[PET-OMat-S (machine-learned potential)] ordered K0.5Rb0.5MgBi in P4mm: elastic constant C44 = 10.01 GPa, Voigt-Reuss-Hill Poisson ratio ν_VRH = 0.231, longitudinal wave velocity of the polycrystalline aggregate = 2.709 km s⁻¹, polycrystalline shear wave velocity = 1.603 km s⁻¹, elastic Debye temperature θ_D = 159.9 K
[PET-OMat-S (machine-learned potential)] Y3ScAu4 in P4/mmm: elastic constant C44 = 30.73 GPa, Voigt-Reuss-Hill Poisson ratio ν_VRH = 0.367, longitudinal wave velocity of the polycrystalline aggregate = 3.420 km s⁻¹, polycrystalline shear wave velocity = 1.565 km s⁻¹, elastic Debye temperature θ_D = 186.2 K
[PET-OMAD-S (machine-learned potential)] ordered Cd0.75Mg0.25Te in P-4m2: elastic constant C44 = 17.26 GPa, Voigt-Reuss-Hill Poisson ratio ν_VRH = 0.357, longitudinal wave velocity of the polycrystalline aggregate = 3.221 km s⁻¹, polycrystalline shear wave velocity = 1.519 km s⁻¹, elastic Debye temperature θ_D = 157.1 K
[PET-OMAD-S (machine-learned potential)] ordered Sr0.25Ca0.75S in P4/mmm: elastic constant C44 = 29.63 GPa, Voigt-Reuss-Hill Poisson ratio ν_VRH = 0.229, longitudinal wave velocity of the polycrystalline aggregate = 6.003 km s⁻¹, polycrystalline shear wave velocity = 3.560 km s⁻¹, elastic Debye temperature θ_D = 409.9 K
[PET-MAD-S 1.6 (machine-learned potential)] In6AlAs6P in R3m: elastic constant C44 = 23.13 GPa, Voigt-Reuss-Hill Poisson ratio ν_VRH = 0.302, Vickers hardness (empirical model) = 4.056 GPa, longitudinal wave velocity of the polycrystalline aggregate = 4.261 km s⁻¹, polycrystalline shear wave velocity = 2.268 km s⁻¹, elastic Debye temperature θ_D = 250.9 K
[SevenNet-0 (machine-learned potential)] CaNiSi3 in I4mm: elastic constant C44 = 21.12 GPa, Voigt-Reuss-Hill Poisson ratio ν_VRH = 0.385, longitudinal wave velocity of the polycrystalline aggregate = 5.755 km s⁻¹, polycrystalline shear wave velocity = 2.493 km s⁻¹, elastic Debye temperature θ_D = 330.7 K
[hybrid DFT (HSE06)] ordered Na0.5Li0.5SnF3 in R3: elastic constant C44 = 4.17 GPa
[PET-OMAD-S (machine-learned potential)] HfNbC2 in P4/mmm: elastic constant C44 = 123.4 GPa, Voigt-Reuss-Hill Poisson ratio ν_VRH = 0.239, longitudinal wave velocity of the polycrystalline aggregate = 6.639 km s⁻¹, polycrystalline shear wave velocity = 3.885 km s⁻¹, elastic Debye temperature θ_D = 567.1 K
[hybrid DFT (HSE06)] ZrIrCuAl in F-43m: elastic constant C44 = 40.26 GPa, Voigt-Reuss-Hill Poisson ratio ν_VRH = 0.406, longitudinal wave velocity of the polycrystalline aggregate = 4.738 km s⁻¹, polycrystalline shear wave velocity = 1.887 km s⁻¹, elastic Debye temperature θ_D = 255.1 K
[SevenNet-0+D3(BJ) (machine-learned potential)] PbCd3Se4 in I-42m: elastic constant C44 = 8.24 GPa, Voigt-Reuss-Hill Poisson ratio ν_VRH = 0.414, longitudinal wave velocity of the polycrystalline aggregate = 2.785 km s⁻¹, polycrystalline shear wave velocity = 1.068 km s⁻¹, elastic Debye temperature θ_D = 114.7 K
[PET-MAD-S 1.6 (machine-learned potential)] Ga2AlPAs2 in I-4m2: elastic constant C44 = 54.62 GPa, Voigt-Reuss-Hill Poisson ratio ν_VRH = 0.246, Vickers hardness (empirical model) = 6.428 GPa, longitudinal wave velocity of the polycrystalline aggregate = 5.371 km s⁻¹, polycrystalline shear wave velocity = 3.119 km s⁻¹, elastic Debye temperature θ_D = 367.9 K
[PET-OMAD-S (machine-learned potential)] hcp scandium in P63/mmc: elastic constant C44 = 25.98 GPa, highest Γ-point phonon frequency of the simulation cell = 198.3 cm⁻¹, Voigt-Reuss-Hill Poisson ratio ν_VRH = 0.278, longitudinal wave velocity of the polycrystalline aggregate = 5.096 km s⁻¹, polycrystalline shear wave velocity = 2.826 km s⁻¹, elastic Debye temperature θ_D = 326.6 K; vs experimental value: C44 = 27.7 GPa (single crystal), Poisson's ratio = 0.279 (α), longitudinal speed of sound = 5.57 km/s (polycrystal, transducer transit time), transverse speed of sound = 3.07 km/s, Debye temperature = 360 K (calorimetric, low-temperature limit)